PBEsol predicts that Na2O (Fm-3m) (at 15 GPa) (remark: without LO-TO splitting) has an ω_max(Γ) of 411 cm-1.

PBEsol predicts that vacancy-ordered double perovskite rubidium hexachlorostannate (Fm-3m) (P = 0.5 GPa) (remark: without LO-TO splitting) has an ω_max(Γ) of 305 cm-1. In experiments on Rb2SnCl6 (Fm-3m) at ambient pressure, the highest zone-centre phonon is 318.2 cm⁻¹ (single crystal, 295 K, Raman).

PBEsol gives ordered In0.5Al0.5N (R3m) (+0.8% equibiaxial strain in (0001)) (remark: without LO-TO splitting) an ω_max(Γ) of 710 cm-1.

PBEsol predicts that hcp cadmium (P63/mmc) (P = 2 GPa) (remark: without LO-TO splitting) has an ω_max(Γ) of 105 cm-1.

SevenNet-l3i5 (machine-learned potential) predicts that ordered MoZr0.5Ti0.5N2 (P4mm) (remark: without LO-TO splitting) has an ω_max(Γ) of 671 cm-1.

PET-OMAD-S (machine-learned potential) predicts that CdHgS2 (P3m1) (remark: without LO-TO splitting) has an ω_max(Γ) of 290 cm-1.

r²SCAN predicts that antifluorite potassium oxide (Fm-3m) (remark: without LO-TO splitting) has an ω_max(Γ) of 219 cm-1.

PET-OMat-S (machine-learned potential) predicts that TiZrVC2 (R3m) (remark: without LO-TO splitting) has an ω_max(Γ) of 631 cm-1.

PET-OMAD-S (machine-learned potential) gives wurtzite beryllium oxide (remark: without LO-TO splitting) an ω_max(Γ) of 862 cm-1. When BeO (P63mc) is measured, the highest zone-centre phonon is 1097 cm⁻¹ (bromellite, Raman).

SevenNet-l3i5+D3(BJ) (machine-learned potential) gives ScYAl2N4 (P4mm) (remark: without LO-TO splitting) an ω_max(Γ) of 829 cm-1.

PET-OMAD-S+D3(BJ) (machine-learned potential) predicts that InGaAlP3 (P3m1) (remark: without LO-TO splitting) has an ω_max(Γ) of 443 cm-1.

LDA gives gallium arsenide (-1.2% uniaxial deformation along [110]) (remark: without LO-TO splitting) an ω_max(Γ) of 276 cm-1. Experiment gives unstrained GaAs (F-43m) a highest zone-centre phonon of 268.2 cm⁻¹ (far-infrared ellipsometry).

r²SCAN predicts that L10 titanium aluminide (-1.5% equibiaxial strain in (001)) (remark: without LO-TO splitting) has an ω_max(Γ) of 313 cm-1.

PET-OMAD-S (machine-learned potential) predicts that rock-salt zirconium carbide (Fm-3m) (P = 6 GPa) (remark: doubtful: the result may have an error that comes from the set-up or the analysis; without LO-TO splitting) has an ω_max(Γ) of 427 cm-1. Experimentally, ZrC (Fm-3m) at ambient pressure has a zone-centre TO phonon of 13 THz (zone-centre optical mode, TO and LO not distinguished).

PBEsol predicts that ordered GaP0.5Sb0.5 (P3m1) (remark: without LO-TO splitting) has an ω_max(Γ) of 340 cm-1.

WC gives AuGa2 (Fm-3m) (at 2.5 GPa) (remark: without LO-TO splitting) an ω_max(Γ) of 161 cm-1.

PBEsol predicts that antifluorite lithium oxide (remark: without LO-TO splitting) has an ω_max(Γ) of 539 cm-1. Experiment gives Li2O (Fm-3m) a highest zone-centre phonon of 520 cm⁻¹ (antifluorite, powder, Raman spectroscopy).

LDA gives hcp silver (P63/mmc) (P = 1.5 GPa) (remark: without LO-TO splitting) an ω_max(Γ) of 211 cm-1.

PBEsol gives ordered In0.25Sc0.25Al0.5N (R-3m) (remark: without LO-TO splitting) an ω_max(Γ) of 721 cm-1.

SevenNet-0 (machine-learned potential) gives B2 ruthenium aluminide (+0.8% equibiaxial strain in (001)) (remark: without LO-TO splitting) an ω_max(Γ) of 182 cm-1.

EAM (force field) predicts that TiTaW2 (P4mm) (remark: without LO-TO splitting) has an ω_max(Γ) of 260 cm-1.

PET-OMAD-S (machine-learned potential) gives cubic zirconium oxysulfide (remark: without LO-TO splitting) an ω_max(Γ) of 574 cm-1.

PET-OMat-S (machine-learned potential) gives Ti2HfCN2 (I4/mmm) (remark: without LO-TO splitting) an ω_max(Γ) of 633 cm-1.

PET-OMAD-S (machine-learned potential) predicts that HfWAlC (P-6m2) (remark: without LO-TO splitting) has an ω_max(Γ) of 656 cm-1.